Y<sub>3</sub>AlN<sub>2</sub> in #194, (10-10)-oriented surface
functional: r2SCAN
surface energy per unit area: 1.08 J/m2

ruthenium monoboride in #187
functional: r2SCAN
bulk modulus: 326 GPa
measured: bulk modulus = 261 GPa (powder)

ZnInAlO<sub>4</sub> in #63
functional: r2SCAN
magnetic moment: 0.00 μB per atom

elpasolite Rb<sub>2</sub>KGaF<sub>6</sub>
functional: derived from r²SCAN and from the RPA on formation and cohesion (on r²SCAN's orbitals)
RPA formation energy minus that of the density functional: 0.039 eV per atom

Y<sub>3</sub>InN<sub>2</sub> in #194
functional: r2SCAN
bulk modulus: 107 GPa

Fe3Ni4Al in I4/mmm
functional: r2SCAN
shear modulus μ: 85 GPa
Young modulus: 220 GPa

MgCr<sub>2</sub>Se<sub>4</sub> in #227
functional: r2SCAN
magnetic moment: 0.86 μB per atom

Y2ZrN3 in P-3m1
functional: r2SCAN
magnetic moment: 0.00 μB per atom

bixbyite-type dithulium trisulfide
functional: r2SCAN
shear modulus μ: 31 GPa
Young modulus: 82 GPa

SeO2 in P42/mbc, (100) surface
functional: r2SCAN
surface energy per unit area: 0.30 J/m2

LaFeCo in Imma
functional: r2SCAN
V/N: 17.3 Å3/atom

V<sub>2</sub>GeN in #194, double counting: fixed, bands: pbesol, kelvin: 600
functional: PBEsol+DMFT at 600 K with a fixed double counting
magnetic-ion contribution to the states at the poorer edge of the DMFT gap (0 if there is no gap or a wide band sets it): 0.00 %

CaSn<sub>4</sub>Te<sub>5</sub> in #139
functional: r²SCAN+rVV10
computed smallest valence-to-conduction band separation at the same k-point: 0.37 eV

verneite (Na<sub>2</sub>Ca<sub>3</sub>Al<sub>2</sub>F<sub>14</sub>)
functional: r2SCAN
shear modulus μ: 29 GPa
Young modulus: 76 GPa

CuZnTe<sub>2</sub> in #122
functional: r²SCAN+rVV10
structural energy difference, α-NaFeO<sub>2</sub>-type minus given structure: 162 meV/atom

Sr<sub>2</sub>Pt<sub>3</sub>Si<sub>5</sub> in #72
functional: r2SCAN
magnetic moment: 0.00 μB per atom

niobium monophosphide in #109, (001)-oriented surface
functional: r2SCAN
surface energy per unit area: 2.40 J/m2

Mg2Cd3TeS4 in I-4m2
functional: r2SCAN
bulk modulus: 55 GPa

Mn<sub>6</sub>Co<sub>6</sub>Ga<sub>3</sub>Ge in #166
functional: r2SCAN
ΔH<sub>f</sub>: -0.22 eV per atom

WOsBe in #62
functional: r2SCAN
shear modulus μ: 90 GPa
Young modulus: 244 GPa

defect chalcopyrite cadmium indium telluride
functional: HSEsol
computed smallest valence-to-conduction band separation at the same k-point: 1.65 eV
calculated density: 5.84 g/cm3
ΔE vs. competing phases: -18 meV/atom
measured: smallest direct gap = 1.25 eV (293 K, unpolarized, optical absorption), density = 5.9 g/cm³ (defect chalcopyrite)

Dy3CrS6 in Pnnm
functional: HSE06
remark: 4f levels left out
computed smallest valence-to-conduction band separation at the same k-point: 1.21 eV

InAsSe in #62
functional: r2SCAN
magnetic moment: 0.00 μB per atom

Zr<sub>3</sub>IrN in #63
functional: r2SCAN
V/N: 16.9 Å3/atom